Simulation summary

sillenite-type Bi12TiO20
functional: HSE06 hybrid DFT
calculated bandgap: 3.46 eV
lab value: band gap 3.1 eV (sillenite, single crystal)

Cd15NiSi16N32 (P1)
functional: r2SCAN meta-GGA
calculated bandgap: 1.66 eV

Na2HgF4 (#141)
functional: HSE06 hybrid DFT
calculated bandgap: 4.13 eV

Li2HfTeO6 (#146)
functional: HSE06 hybrid DFT
calculated bandgap: 5.22 eV
lab value: band gap 3.98 eV (powder)

In2SiS3 (#2)
functional: evGW0
calculated bandgap: 2.35 eV

LiBeBO3 (P-1)
functional: evGW0
calculated bandgap: 10.28 eV

Ho3GaS6 (Cmc21)
functional: HSE06 hybrid DFT
remark: 4f levels left out
calculated bandgap: 3.02 eV
lab value: band gap 3.03 eV (powder, optical absorption edge)

As4Se3 (#62)
functional: HSE06 hybrid DFT
calculated bandgap: 2.03 eV

Ba8Ta7O24 (#156)
functional: r2SCAN meta-GGA
calculated bandgap: 0.00 eV

HoFeSi3 (#107)
functional: r2SCAN meta-GGA
remark: 4f levels left out
calculated bandgap: 0.00 eV

HgZn2Te3 (#9)
functional: G0W0 with spin-orbit coupling
calculated bandgap: 1.30 eV

Nb2Ru5Si3 (#166)
functional: r2SCAN meta-GGA
calculated bandgap: 0.00 eV

Bi3SbTe6 (#11)
functional: HSE06 hybrid DFT
calculated bandgap: 0.91 eV

Ag7Cd16Ga9S32 (#8), spin polarization neglected
functional: r2SCANh
calculated bandgap: 1.45 eV

Ba2CuGe2O7 (P-421m)
functional: HSE06 hybrid DFT
calculated bandgap: 3.95 eV

KNaCl2 (R-3m)
functional: HSE06 hybrid DFT
calculated bandgap: 6.38 eV